Simulation summary

1. K2B2Se7 in C2/c: r2SCAN+rVV10 V/N 25.8 Å^3/atom [measured: volume 25.83 Å³/atom (diffraction)]